Simulation summary

According to r2SCAN+rVV10, antifluorite Mg2Sn has a V/N of 25 Å³/atom. In experiments on it, the volume is 25.73 Å³/atom (diffraction).

According to HSE, rhombohedral NdCdAsO (R-3m) (remark: 4f levels left out) has a calculated band gap E_g of 1.4 eV.

At the GGA-PBEsol level, trigonal Mg13Cu15Be5 intermetallic (P3m1) shows an E_form of -0.1 eV/atom.

At the r²SCAN level, Ge11Si5O32 (Cmmm) shows a m*_DOS,e of 0.52 m_e, a m*_DOS,h of 1.89 m_e, a closest approach in energy of the next band to the lowest conduction band in the vicinity of the CBM of 0.80 eV, a smallest principal value of the conduction-band effective mass tensor of 0.36 m_e, a maximum directional electron effective mass of 2.66 m_e and a CB to CB+1 separation ΔE at the CBM k-point of 0.94 eV.

According to r²SCAN, the (100) surface plane of orthorhombic hafnium tantalum oxide (Hf2Ta2O9) (Ima2) (remark: may be polar) has a γ_surf of 2.6 J m⁻².

According to r2SCAN+rVV10, Ca3Pb4S7 (R3) has a density of 5.59 g/cm3, an energy relative to competing phases of 16 meV per atom and an E_coh of 4.32 eV/atom.

At the r²SCAN level, the (111) surface plane of monoclinic SrCaLaBiO6 (Pc) shows a γ_surf of 1.1 J m⁻².

At the PET-MAD, on structures that it relaxed and DFT didn't level, the (001) surface plane of orthorhombic rhenium manganese boride (Re7MnB16) (Pmma) (remark: on (001), with the saddle 0.58 eV below the gas) shows an activation energy for dissociative chemisorption of CO(g) (ML potential energies and geometries) of 0.00 eV.

According to HSEsol, monoclinic cesium gallium aluminum telluride (Cs2GaAlTe4) (C2) has a calculated E_g^dir of 2.64 eV, a calculated SOC-corrected band gap of 2.36 eV, a density of 4.53 g/cm3 and an energy relative to competing phases of 16 meV per atom.

At the HSE level, rhombohedral scandium aluminum oxide (ScAlO3) (R3c) shows a high-frequency dielectric constant of 3.68, a lowest optical phonon frequency ω_opt(Γ) of 245 cm-1 and a highest optical phonon frequency for q → 0 including the nonanalytic term of 813 cm-1.

According to r²SCAN, the (111) surface of LaSmGaAlO6 (Pc) has a γ_surf of 1.4 J m⁻².

According to RPBE, the (001) surface plane of tetragonal UPt5Cd2 intermetallic (P4/mmm) has an adsorption energy of atomic hydrogen at the GGA-RPBE level of -0.08 eV, an adsorption energy of atomic sulfur at the GGA-RPBE level of -1.31 eV and a difference in energy of adsorption (H minus S) at the GGA-RPBE level of 1.23 eV.

According to r²SCAN, hexagonal ordered Zr0.5Ti0.5N (P63/mmc) has a G of 182 GPa and an E-modulus of 447 GPa.

According to r2SCAN+rVV10, orthorhombic NOF (P212121) has a density of 2.03 g/cm3, an energy relative to competing phases of -14 meV per atom and an E_coh of 3.35 eV/atom. Experiment gives NOF (solid) a density of 1.719 g/cm³ (solid, below melting point).

According to r2SCAN with independent particles and HSE06's gap, at long wavelengths, RbAgZrSeS2 (P21/m) (gap: HSE06, wavelength: 589, thickness: 500) has an independent-particle refractive index in the long-wavelength limit of 2.53 and a zero-frequency birefringence at the independent-particle level of 0.312.

According to r²SCAN, trigonal scandium hafnium carbide (Sc2HfC2) (P-3m1) has an E_form of -0.8 eV/atom.

At the HSE level, hexagonal sodium niobium oxide (NaNbO2) (P63/mmc) shows a calculated E_g^dir of 2.41 eV.

At the r²SCAN level, Ta6Ni16Ge3As4 (I4/mmm) shows a net spin moment of 0.0 Bohr magnetons per atom.

At the r2SCAN+rVV10 level, rhombohedral Sr3Cd2As2Se2 (R-3m) shows a V/N of 28 Å³/atom.

According to HSE, orthorhombic ordered In0.6Al0.4P (Imm2) has a V/N of 23 Å³/atom.

At the r²SCAN level, Mn2HfN3 (C2/m) shows an E_form of -1.0 eV/atom.

At the r2SCAN+rVV10 level, trigonal CsNaLiBi intermetallic (P-3m1) shows a V/N of 35 Å³/atom.

At the r2SCAN, with faces that a learned potential relaxed and DFT didn't level, rhombohedral potassium scandium zirconium sulfide (KSc3Zr2S6) (R-3m) shows a formation energy of a 5 nm nanoparticle from MLIP-relaxed slabs (no DFT relaxation) of -1.754 eV/atom.

At the r²SCAN level, orthorhombic tantalum niobium carbide (TaNbC) (Pca21) shows a G of 132 GPa and an E-modulus of 340 GPa.

According to r²SCAN, orthorhombic Gd2Si2O7 (Pnma) has a bulk modulus K of 116 GPa.

At the HSE level, triclinic Ag4SnGe3P4H12I12 (P1) (carriers: holes) shows a minimum effective mass of holes over all directions at the HSE06 level of 0.41 m_e, a m_h* in the heaviest direction (HSE06) of 0.75 m_e, an assured HSE06 hole DOS effective mass of 0.47 m_e, a hole Fermi surface complexity factor (HSE06) of 0.9, an assured HSE06 complexity factor for holes of 0.9 and a minimum vertical separation between the two highest valence bands near the VBM (HSE06) of 0.32 eV.

According to derived from HSE06, and from the study of doping limits (r2SCAN+rVV10, against HSE06's band edges), triclinic MgZnGa2Al2Te2Se6 (P1) has a doping-limit window width of 0.77 eV.

According to r²SCAN, cubic Li3Pd intermetallic (Fm-3m) has a V/N of 14 Å³/atom. As measured, it has a volume of 14.80 Å³/atom (diffraction).

According to r²SCAN, CaGe(BO3)2 (R-3) has a V/N of 10 Å³/atom.

At the r²SCAN level, CuMnS2 (I-42d) shows a V/N of 19 Å³/atom.

According to r²SCAN, monoclinic zirconium tantalum carbide (ZrTa5C5) (C2/m) has a V/N of 12 Å³/atom.

According to HSE, tetragonal Rb2AsI5 (I4mm) has a calculated band gap E_g of 2.6 eV.